Task: estimate the PBEsol result for cesium manganese chloride (R-3m) (remark: not the ground state).
Answer: lattice constant a 7.203 Å, lattice constant c 26.95 Å, density 3.631 g/cm³, mean distance to the nearest neighbour 2.718 Å, shortest distance from Mn to its first shell of neighbours 2.493 Å and longest distance from Mn to its first shell of neighbours 2.520 Å
Experiment gives CsMnCl3 (R-3m) a = 7.288, c = 27.44 Å (CsMnCl3-I, rhombohedral) and a density of 3.49 g/cm³ (CsMnCl3 I (rhombohedral, 9-layer), X-ray density).

Q: What does PBE give for L12 MnNi3 (Pm-3m) (-1% uniaxial strain along [111])?
A: The lattice constant a is 3.559 Å, the density is 8.512 g/cm³, the mean distance to the nearest neighbour is 2.506 Å, the shortest distance from Mn to its first shell of neighbours is 2.506 Å, the longest distance from Mn to its first shell of neighbours is 2.527 Å and the mean transverse strain is 0.205 %.
Experimentally, unstrained MnNi3 (Pm-3m) has a = 3.593 Å (diffraction).